r2SCAN+rVV10 gives a (11-1)-oriented surface of monoclinic LaSbS [P21/m, monoclinic] a surface energy γ of 0.76 J/m2.
DFT-r2SCAN predicts that tetragonal strontium lanthanum antimonide Sr3La2Sb4 [P41212, tetragonal] has an average volume per atom of 35.1 Å³ per atom.
DFT-r2SCAN gives Heusler Fe2TiGa an average volume per atom of 13.2 Å³ per atom. Experiment gives it a volume of 12.54 Å³/atom (diffraction).
r2SCAN+rVV10 gives cubic NaGaSn intermetallic [F-43m, cubic] a formation energy from the elements of -0.21 eV per atom.
DFT-r2SCAN predicts that ThZr2Fe9 [R-3m] has a net magnetization of 1.51 μB/atom.
r2SCAN+rVV10 gives trigonal niobium cobalt phosphide NbCoP2 [P-3m1, trigonal] a net magnetization of 0.00 μB/atom.
r2SCAN+rVV10 predicts that a (10-10)-oriented surface of NiAs-type VTe has a surface energy γ of 1.04 J/m2.
DFT-r2SCAN gives monoclinic indium tungsten nitride InWN3 [P21, monoclinic] an average volume per atom of 19.0 Å³ per atom.
DFT-r2SCAN predicts that cubic strontium magnesium iridium oxide Sr2MgIrO6 [Fm-3m, cubic] has a formation energy from the elements of -2.32 eV per atom.
DFT-PBEsol gives a (0001)-oriented surface of rhombohedral vanadium manganese carbide V2Mn2C3 [R-3m, rhombohedral] an electron work function of 4.72 eV.
DFT-r2SCAN gives In [Cmce] an average volume per atom of 28.9 Å³ per atom. In the lab, In (I4/mmm) shows a volume of 25.49 Å³/atom (diffraction).
r2SCANh predicts that hexagonal BaSrCrRuO6 [P63mc, hexagonal] has an E_g (r2SCANh) of 1.70 eV and an offset of the lowest direct bandgap above the fundamental bandgap with the r2SCANh hybrid functional of 0.07 eV.
DFT-r2SCAN predicts that monoclinic ordered In0.5Ga1.5O3 [C2/c, monoclinic] has a net magnetization of 0.00 μB/atom.
DFT-HSE06 gives cubic cadmium oxide CdO [Fm-3m, cubic] a calculated bandgap energy of 0.90 eV. In experiments on it, the optical gap is 2.1 eV (mostly optical data, may exceed electronic gap).
r2SCAN+rVV10 predicts that hexagonal Nb4P3N [P-6m2, hexagonal] has a formation energy from the elements of -1.09 eV per atom.
DFT-r2SCAN gives orthorhombic strontium indium rhodium oxide SrInRhO4 [Pmc21, orthorhombic] an average volume per atom of 12.4 Å³ per atom.
DFT-r2SCAN predicts that hexagonal aluminum tungsten nitride Al2W3N6 [P6322, hexagonal] has a density ρ of 10.73 g/cm3, an energy above the convex hull of competing phases of 10 meV per atom and a cohesive energy of 6.40 eV per atom.
DFT-r2SCAN gives orthorhombic strontium copper oxide SrCu2O3 [Cmmm, orthorhombic] an average volume per atom of 13.2 Å³ per atom.
DFT-r2SCAN gives rhombohedral cesium nickel arsenide CsNi4As7 [R-3, rhombohedral] an average volume per atom of 26.0 Å³ per atom.
DFT-HSE06 gives trigonal Sc2Zr4O8Se2S [P3m1, trigonal] a calculated minimum direct band gap of 2.21 eV and a calculated band gap including spin-orbit coupling of 1.69 eV.
DFT-r2SCAN gives orthorhombic NbIrCu intermetallic [Pnma, orthorhombic] a net magnetization of 0.00 μB/atom.
r2SCAN+U predicts that cubic nickel scandium oxide NiSc3O6 [Pa-3, cubic] has a highest magnetic moment on any atom of 1.72 Bohr magnetons, a magnetization of 0.00 T and a ferromagnetic stabilization energy relative to the lowest competing magnetic order of -1 meV per magnetic atom.
r2SCAN+rVV10 predicts that rhombohedral cadmium bromide Cd17Br32 [R-3, rhombohedral] has an average volume per atom of 27.4 Å³ per atom.
DFT-r2SCAN predicts that monoclinic MoPdAg2 intermetallic [P21/m, monoclinic] has an average volume per atom of 16.3 Å³ per atom.
r2SCAN+U gives rhombohedral iron titanium oxide Fe20TiO32 [R32, rhombohedral] a highest magnetic moment on any atom of 3.93 Bohr magnetons, a magnetization of 0.40 T and a ferromagnetic stabilization energy relative to the lowest competing magnetic order of -270 meV per magnetic atom.
BEEF-vdW gives tetragonal Mn4PdPt3 intermetallic [I4/mmm, tetragonal] a net magnetization of 0.00 μB/atom.
r2SCAN+U gives monoclinic barium iron titanium oxide BaFe2TiO6 [Cm, monoclinic] a density ρ of 5.25 g/cm3 and an energy above the convex hull of competing phases of 77 meV per atom.
G0W0 from r2SCAN (with r2SCAN's spin-orbit coupling added) gives SnSe [I4/m] a calculated smallest direct gap from G0W0 with spin-orbit coupling of 1.99 eV and a calculated minimum direct gap minus fundamental gap from G0W0 with spin-orbit coupling of 0.45 eV.
r2SCAN+rVV10 predicts that BiNbSe4 [P63/mmc] has an average volume per atom of 25.4 Å³ per atom.
DFT-r2SCAN predicts that hexagonal niobium iron germanide NbFeGe [P-62m, hexagonal] has a highest magnetic moment on any atom of 2.46 Bohr magnetons, a magnetization of 0.00 T, a magnitude of the spin polarisation of the Fermi-level density of states of 0.00 % and a ferromagnetic stabilization energy relative to the lowest competing magnetic order of -141 meV per magnetic atom.
r2SCAN+rVV10 gives monoclinic copper tin arsenide CuSn3As5 [Cm, monoclinic] an energy above the convex hull of competing phases of 39 meV per atom, a cohesive energy of 3.36 eV per atom and a density of states at the Fermi energy of 0.17 per eV per atom.
derived from G0W0 from HSE06 gives tetragonal ordered AgHg0.5Zn0.5Br2 [I-42m, tetragonal] a ΔE_g (G₀W₀ − HSE06) of 1.29 eV.